DFT results

Sn₇Ge₆Pb₂Si (Pm)
functional: LDA
cell volume per atom: 28.2 Å³ per atom

In₂ScLuN₄ (Cmmm)
functional: MACE-MPA-0 (machine-learned potential)
cell volume per atom: 12.6 Å³ per atom

SiC (C2/m)
functional: OFR2
cell volume per atom: 10.9 Å³ per atom
observed: SiC (R3m): volume 10.36 Å³/atom (diffraction)

AlGa (R-3m)
functional: vdW-DF3-opt2
cell volume per atom: 17.3 Å³ per atom

bcc Mo
functional: rSCAN
cell volume per atom: 15.6 Å³ per atom
observed: volume 15.58 Å³/atom (diffraction)

Nb₅TaAsSb₅ (Imm2)
functional: PBEsol
cell volume per atom: 20.1 Å³ per atom

Au₂RuAg (I4̄m2)
functional: SevenNet-0 (machine-learned potential)
remark: doubtful: it relaxed to a cell whose proportions differ from the given one's by over 8%
cell volume per atom: 17.3 Å³ per atom

FeB (Cmcm)
functional: MACE-MPA-0 (machine-learned potential)
cell volume per atom: 7.8 Å³ per atom
observed: FeB (Pnma): volume 8.23 Å³/atom (300 K, diffraction)

Zn₄Hg₄Se₃S₅ (P1)
functional: HSE06
cell volume per atom: 23.9 Å³ per atom

Cr3VCN (Imm2)
functional: LDA
cell volume per atom: 9.5 Å³ per atom

AuCsH₂ (R3̄m)
functional: HSE06
cell volume per atom: 30.3 Å³ per atom

ZrTiC (Pmmn)
functional: PBEsol
cell volume per atom: 14.9 Å³ per atom

AlScSi (Cmcm)
functional: PBEsol
cell volume per atom: 16.9 Å³ per atom

hexagonal La₂O₃, -0.75% uniaxial deformation along [11̄00]
functional: r2SCAN0
cell volume per atom: 16.2 Å³ per atom
observed: unstrained La2O3 (Ia-3): volume 18.62 Å³/atom (diffraction)

YTeF (R3̄m)
functional: PBEsol
cell volume per atom: 23.6 Å³ per atom

ordered MgS₀.₅Se₀.₅ (P4̄m2)
functional: r2SCAN
cell volume per atom: 24.3 Å³ per atom

NiGe (P4/nmm), -3% biaxial strain in the (110) plane
functional: HISS
cell volume per atom: 12.1 Å³ per atom
observed: unstrained NiGe (Pnma): volume 13.40 Å³/atom (diffraction)

Ga₄PAsSb₂ (Pmm2)
functional: r2SCAN
cell volume per atom: 25.0 Å³ per atom

Ga₂Sb₂Te₅Se (Cm)
functional: HSE06+D3(BJ)
cell volume per atom: 30.3 Å³ per atom

Na₃TeF (Pm3̄m), -0.8% equibiaxial strain in (001)
functional: WC
cell volume per atom: 20.4 Å³ per atom

Sb3GaS4Te2 (Cm)
functional: PBEsol
cell volume per atom: 31.3 Å³ per atom

LiPdGa2 (Fm-3m)
functional: r2SCAN
cell volume per atom: 14.2 Å³ per atom
observed: volume 13.87 Å³/atom (diffraction)

Bi₂O₂Se (I4/mmm), +3% equibiaxial strain in (100)
functional: PET-OMat-S (machine-learned potential)
cell volume per atom: 19.8 Å³ per atom
observed: unstrained Bi2O2Se (I4/mmm): volume 18.49 Å³/atom (diffraction)

HgCu₂GeSe₂Te₂ (Fmm2), +1.6% equibiaxial strain in (010)
functional: PET-OMAD-S (machine-learned potential)
cell volume per atom: 25.9 Å³ per atom